Simulation summary

Compound, Space group, Case, Functional, Remark, Result, measured
RbCuH₂ (rubidium copper hydride), No. 227, -, PBEsol, doubtful: two programs disagree under PBEsol, highest zone-centre vibration of the computed cell 1728 cm⁻¹, -
SmRu₂P₂ (samarium ruthenium phosphide), No. 139, -, r2SCAN, -, density of states within about 0.4 eV of the Fermi level 0.931 states/eV per atom; spin polarisation near the Fermi level 64.80 %; largest spin moment on one atom 5.370 μB, -
Cs₂AgCl₇ (cesium silver chloride), No. 139, "(010) face, slab thickness = 3.8 Å", HSE06, -, ionization potential 7.20 eV, -
HfTi2SnS8, P3m1, "P substituting for S (site 6 of 8), 1 in 24", SCAN+rVV10, doubtful: it includes the strain energy of another functional's geometry, substitution energy 2.44 eV, -
V2IrC, P63/mmc, "(11-20) surface, 7.1 Å film", r2SCAN, -, density of states within about 0.2 eV of the Fermi level 0.738 states/eV per atom, -
TiRh₂ intermetallic, No. 65, "(100) face, slab thickness = 7.6 Å", r2SCAN, -, work function 4.48 eV, -
Rb₂MgCdF₆ (rubidium magnesium cadmium fluoride), No. 225, "neutral Rb vacancy (VRb), 30-site supercell, all Δμ = 0 relative to the elemental phases", PBEsol, -, formation energy 6.47 eV, -
In₅N₂As₂Sb (010), No. 8, slab thickness = 8.0 Å, SOGGA, doubtful: it includes the strain energy of another functional's geometry, surface energy 0.50 J/m2, -
RbEuAsS₃, No. 14, "Na at the Rb position (NaRb), 1 out of 4", HSE06, -, computed widest gap near the Fermi level 2.328 eV; computed gap between filled and empty levels 2.328 eV; net spin moment of the cell 28 μB; largest spin moment on one atom 6.944 μB, undoped RbEuAsS3 (P21/c): band gap = 2.0 eV
Hf₂N (hafnium nitride), No. 164, "(112̄0) face, slab thickness = 14.4 Å", v2-sregTM, -, work function 3.26 eV, -
AsP, No. 12, "nanosheet, 1-layer", mBEEF, -, ionization potential 6.24 eV, -
Mg₄ZnCdO₆ (magnesium zinc cadmium oxide), No. 5, -, PBEsol+D3(BJ), doubtful: it includes the strain energy of another functional's geometry, formation energy -2.30 eV/atom, -
Au₃Al₂ intermetallic, No. 62, -, r2SCAN, -, lattice constant a 12.04 Å; lattice constant b 3.671 Å; lattice constant c 8.002 Å, -
Ba₃Zn₄Ge₂ (barium zinc germanide), No. 12, -, r²SCAN+SOC, -, density of states within about 0.4 eV of the Fermi level 0.535 states/eV per atom, -
LaZrSbO6, P312, "(11-20) surface, 8.1 Å film", HSE06, -, surface energy 1.24 J/m2, -
CaZnIn₄ intermetallic, -, "(110) slab, ≈13-Å-thick layer with the outermost Ca substituted by Li, indices in the ordered crystal's lattice basis", HSE06, -, computed band gap 0.00 eV, -